Calculated properties

In7P4As3 (R3m) | PET-OMat-S (machine-learned potential) | shear modulus (Hill average): 28.86 GPa | Young's modulus (Hill average): 73.28 GPa | elastic constant C11: 97.58 GPa | elastic constant C12: 33.77 GPa | elastic constant C13: 27.48 GPa | elastic constant C33: 104.7 GPa
SnPb3SSe2Te (Fmmm) | PET-OMat-S (machine-learned potential) | highest zone-centre vibration of the computed cell: 159.1 cm⁻¹ | energy relative to the Pmmm order: 3.454 meV/atom
TiCrP (P-62m), external pressure of 10 GPa | GGA-PBEsol | density of states within about 0.2 eV of the Fermi level: 0.487 states/eV per atom
anatase titania, external pressure of 8 GPa | GGA-PBE | lattice constant a: 3.779 Å | lattice constant c: 9.411 Å | density: 3.948 g/cm³ | mean distance to the nearest neighbour: 1.926 Å | shortest distance from O to its first shell of neighbours: 1.926 Å | longest distance from O to its first shell of neighbours: 1.980 Å; vs experiment: TiO2 (anatase, I41/amd) at ambient pressure: a = 3.8 Å (XRD), density = 3.87 g/cm³ (specific gravity)
ScBa2TaO6 (Pmm2) | SevenNet-l3i5 (machine-learned potential) | lowest optical phonon at the zone centre (negative if imaginary): -100.6 cm⁻¹
Sc2ZrAs2Se2 (Pmmm) | PET-OMAD-S (machine-learned potential) | formation energy: -1.29 eV/atom
rutile-type silicon dioxide | BLYP | volume: 8.3 Å³/atom; vs experiment: volume = 7.79 Å³/atom (diffraction)
CsNbO3 (R3m) | GGA-PBE | density: 5.702 g/cm³ | mean distance to the nearest neighbour: 2.075 Å | lattice constant a: 6.065 Å | lattice constant c: 7.509 Å | shortest distance from Nb to another atom: 1.853 Å
Mg2Cd2SeTe3 (Amm2), +1% uniaxial strain along [001] | HSE | computed band gap: 1.92 eV
PbGeSSe (Pm), ε_biax = +2.4% in the (001) plane, all other strains zero | rev-vdW-DF2 | mean distance to the nearest neighbour: 2.646 Å | shortest distance from Se to its first shell of neighbours: 2.603 Å | longest distance from Se to its first shell of neighbours: 3.257 Å
KLaZr2O6 (P4/mmm) | GGA-PBEsol | lowest optical phonon at the zone centre (negative if imaginary): -79.91 cm⁻¹
Sc3Ga2AlN6 (Cm) | SevenNet-l3i5 (machine-learned potential) | volume: 12.5 Å³/atom
Ba2Si (dibarium silicide) (Fm-3m), (001)-plane biaxial strain: +1.5% | CHGNet 0.3.0+D3(BJ) (machine-learned potential) | volume: 40.7 Å³/atom
IrAl5Cu (P-6m2), (0001)-plane biaxial strain: +3% | GGA-PBE | lattice constant a: 2.964 Å | lattice constant c: 28.90 Å | density: 5.902 g/cm³ | mean distance to the nearest neighbour: 2.631 Å | shortest distance from Al to its first shell of neighbours: 2.573 Å | longest distance from Al to its first shell of neighbours: 2.964 Å
cubic LaAlO3 (Pm-3m), +1% biaxial strain in the (001) plane | GGA-PBEsol (remark: doubtful) | hole mass (harmonic mean over directions): 0.898 m_e
Au2SrSnO4 (P-3m1) | MACE-MPA-0 (machine-learned potential) | shear modulus (Hill average): 17.89 GPa | Young's modulus (Hill average): 48.63 GPa | elastic constant C11: 67.94 GPa | elastic constant C12: 34.41 GPa | elastic constant C13: 48.47 GPa | elastic constant C33: 175.9 GPa
ZrO2 (zirconium dioxide) (Pnma) | LDA (remark: doubtful: it includes the strain energy of another functional's geometry) | formation energy: -3.55 eV/atom; vs experiment: ZrO2 (phase not stated): formation enthalpy = -1080 kJ/mol, or -3.73 eV/atom (298 K)
ZnCdGa4O8 (F-43m) | GGA-PBEsol | formation energy: -1.78 eV/atom
AlBN2 (R3m), external pressure of 10 GPa | GGA-PBEsol (remark: without LO-TO splitting) | highest zone-center phonon frequency: 1055 cm-1
GeVCSn (P3m1) | GGA-PBEsol (remark: not the ground state) | density of states within about 0.2 eV of the Fermi level: 0.632 states/eV per atom | mean Fermi velocity: 2.863 10⁵ m/s | spin polarisation near the Fermi level: -14.31 % | largest spin moment on one atom: 1.028 μB
BaCaNb2O6 (P4/mmm) | GGA-PBE (remark: doubtful: it includes the strain energy of another functional's geometry) | formation energy: -2.98 eV/atom
WMoS2Se2, sheet | GGA-PBEsol | electron affinity: 3.94 eV
Rb2MnHgF6 (Fm-3m) | vdW-DF-cx (remark: doubtful: it includes the strain energy of another functional's geometry) | formation energy: -2.47 eV/atom
Hf2Ni3Si (P63/mmc) | GGA-PBE | formation energy: -0.66 eV/atom